formula  space group  system  theory  remark  result  observed
Bi2Ge3O9  P63/m  -  r²SCAN+rVV10  -  mean atomic volume 14.7 Å³/atom  volume = 14.86 Å³/atom (diffraction)
chromia (Cr₂O₃)  R-3c  -  r²SCAN  -  cohesive energy E_coh 5.53 eV atom⁻¹  cohesive energy = 2680.4 kJ/mol (298 K)
half-Heusler titanium cobalt antimonide  F-43m  -  r²SCAN0  -  B_0 72 GPa  -
Pb₂V₂O₅(SeO₃)₂  P-1  -  PBE+D3  -  mean atomic volume 14.2 Å³/atom  volume = 14.04 Å³/atom (293 K, diffraction)
manganese bismuth telluride (Bi₂MnTe₄)  R-3m  -  HSE06+D3  D3 may have made this false  second-order elastic constant C33 61.3 GPa; second-order elastic constant C44 34.9 GPa; second-order elastic constant C66 30.2 GPa  -
LaCu2  P6/mmm  -  rev-vdW-DF2  -  formation enthalpy -0.24 eV atom⁻¹  -
α-lithium iridate  C2/m  -  optB86b-vdW  -  a-axis lattice constant 5.046 angstrom; b lattice parameter 8.943 angstrom; unit-cell edge length c 5.113 angstrom; angle between the a and c axes 109.00 deg  a = 5.17, b = 8.937, c = 5.123 Å (powder XRD, on the paper's own axes)
TlAsSe₂  P2₁/c  using the r2SCAN-rVV10 relaxed structure  r²SCAN0  -  calculated smallest direct gap 2.20 eV  -